Calculated properties

cubic Ba2ZnWO6 (Fm-3m, no. 225), +2.4% uniaxial deformation along [110] by PBEsol (remark: without LO-TO splitting) => highest zone-center phonon 804 cm-1 [measured: unstrained Ba2ZnWO6 (Fm-3m): highest zone-centre phonon = 822 cm⁻¹ (powder, Raman)]
rhombohedral GaBAs2 (R3m, no. 160) by CHGNet 0.3.0 (machine-learned potential) (remark: doubtful: it relaxed to a cell whose proportions differ from the given one's by over 8%) => lowest optical phonon at the zone centre (negative if imaginary) 31.16 cm⁻¹
4H-SiC (P6_3mc, no. 186), +2.4% (0001) biaxial strain, out-of-plane dimension fixed by GW (G0W0 from PBEsol) => calculated band gap 2.92 eV [measured: unstrained SiC (4H, P63mc): band gap = 3.26 eV (indirect)]
Ba2CoS2Br2 (I4/mmm), spins alternating (101) planes by PBE => density 4.723 g/cm³, mean distance to the nearest neighbour 2.795 Å
hexagonal TaNbN2 (P-62m, no. 189) by PBE => lattice constant a 5.119 Å, lattice constant c 5.783 Å, density 11.46 g/cm³, mean distance to the nearest neighbour 2.236 Å, shortest distance from N to its first shell of neighbours 2.235 Å, longest distance from N to its first shell of neighbours 2.238 Å
Sr2LaTaO6 (Pmm2), at 2 GPa by r2SCAN => volume 16.8 Å³/atom
trirutile Ta2VO6, treated as non-magnetic by PBE+U (remark: doubtful: it includes the strain energy of another functional's geometry) => energy relative to the ferromagnetic start 2190 meV per V atom
WSeTe, 2D form, +2% equibiaxial in-plane strain by PET-OMat-S (machine-learned potential) => energy relative to the unstrained cell 10.18 meV/atom, mean in-plane stress, positive in tension 2.274 N/m
B2 ScAg (Pm-3m, no. 221) by LDA => density of states within about 0.2 eV of the Fermi level 0.866 states/eV per atom, mean Fermi velocity 4.332 10⁵ m/s, shear modulus (Hill average) 31.43 GPa, Young's modulus (Hill average) 85.51 GPa, elastic constant C11 122.6 GPa, elastic constant C12 91.73 GPa
Bi2O2Se (I4/mmm) by MS2 => lowest optical phonon at the zone centre (negative if imaginary) 55.08 cm⁻¹
GaSb, biaxial ε∥ = +0.8%, (110) plane by PBE+D4 (remark: doubtful: the pseudopotential, basis or grid may have caused an error) => lowest optical phonon at the zone centre (negative if imaginary) 222.3 cm⁻¹
cubic NaLaHfTiO6 (F-43m, no. 216) by HSE06 => calculated smallest direct gap 3.946 eV
orthorhombic WMo (Cmmm, no. 65), biaxial ε∥ = -2%, (001) plane by PBE => lattice constant a 3.109 Å, lattice constant b 4.402 Å, lattice constant c 13.70 Å, density 14.87 g/cm³, mean distance to the nearest neighbour 2.695 Å, shortest distance from Mo to its first shell of neighbours 2.695 Å
monoclinic Ga3Al5N8 (Pm, no. 6) by r2SCAN => lowest optical phonon at the zone centre (negative if imaginary) 127.0 cm⁻¹, mean electronic relative permittivity 4.615, long-wavelength refractive index (mean over directions) 2.148
cubic Ni4TiSnO8 (F-43m, no. 216) by PBEsol (remark: not the ground state) => largest spin moment on one atom 1.508 μB
tetragonal Hf2SiC (P4/mmm, no. 123) by PBEsol => volume 15.4 Å³/atom
bunsenite (NiO), biaxial ε∥ = +1.2%, (001) plane by PBE (remark: not the ground state) => longest distance from Ni to its first shell of neighbours 2.128 Å
In2ZnGe (Cmcm) by r2SCAN (remark: doubtful: it includes the strain energy of another functional's geometry) => formation energy 0.18 eV/atom
hexagonal Cr3Ge2 (P-6m2, no. 187) by LDA => bulk modulus 209 GPa
cubic perovskite RbPbI3 by PBEsol (remark: without LO-TO splitting) => highest zone-center phonon 77 cm-1
InGaN2 (Pmn21), +2% uniaxial strain along [010], other dimensions held by HSE06@PBE => calculated band gap 1.13 eV [measured: In0.5Ga0.5N (alloy, wurtzite, P63mc): band gap = 1.75 eV (film, 295 K, optical absorption)]
rosiaite (PbSb2O6), pressure: 4.5 GPa by PBE => lattice constant a 5.345 Å, lattice constant c 5.284 Å, density 6.944 g/cm³, mean distance to the nearest neighbour 2.071 Å, shortest distance from O to its first shell of neighbours 2.013 Å, longest distance from O to its first shell of neighbours 2.013 Å [measured: PbSb2O6 (P-31m) at ambient pressure: a = 5.295, c = 5.372 Å (single crystal, single-crystal X-ray diffraction)]
tetragonal Sr2TiPbO6 (P4/mmm, no. 123) by PBEsol => volume 13.4 Å³/atom
thenardite (Na2SO4) (Fddd, no. 70), biaxial ε∥ = +3%, (001) plane by r2SCAN => calculated band gap 5.78 eV